rev-vdW-DF2 gives W<sub>2</sub>Mo<sub>2</sub>STe<sub>7</sub> (No. 156) a mean atomic volume of 24.4 Å3/atom.
DFT-r2SCAN gives CsMg<sub>3</sub>CdP<sub>3</sub> (No. 25) a conduction-band effective mass of 0.36 m_e.
PET-OMAD-S+D3(BJ) (machine-learned potential) predicts that C<sub>7</sub>H<sub>3</sub>F<sub>2</sub>N (No. 11) has a mean atomic volume of 11.3 Å3/atom. Experimentally, it has a volume of 11.80 Å³/atom (172 K, diffraction).
DFT-PBEsol gives BaSr<sub>3</sub>SeTe<sub>3</sub> (No. 38) (-2% (010) biaxial strain) a mean atomic volume of 34.7 Å3/atom.
SevenNet-0 (machine-learned potential) predicts that K<sub>2</sub>HgSiTe<sub>4</sub> (No. 125) (P-42m ordered phase, 100% dissimilar pairs) has a mean atomic volume of 35.0 Å3/atom.
SCAN gives PtSe<sub>2</sub> (No. 194) (remark: doubtful: it includes the strain energy of another functional's geometry) a ΔE relative to P21/c of 345.0 meV per atom.
DFT-PBEsol gives Ba<sub>2</sub>CoHgO<sub>4</sub> (No. 10) a crystal density of 5.550 g/cm³, an average nearest-neighbor distance ⟨d<sub>NN</sub>⟩ of 2.034 Å, a unit cell dimension a of 6.607 Å, a b of 4.078 Å, a unit cell dimension c of 7.146 Å and a lattice parameter β (conventional cell) of 111.7 deg.
DFT-PBEsol gives Sr<sub>2</sub>Cu<sub>2</sub>Al (No. 166) (-1.2% (0001) biaxial strain) a mean atomic volume of 27.9 Å3/atom.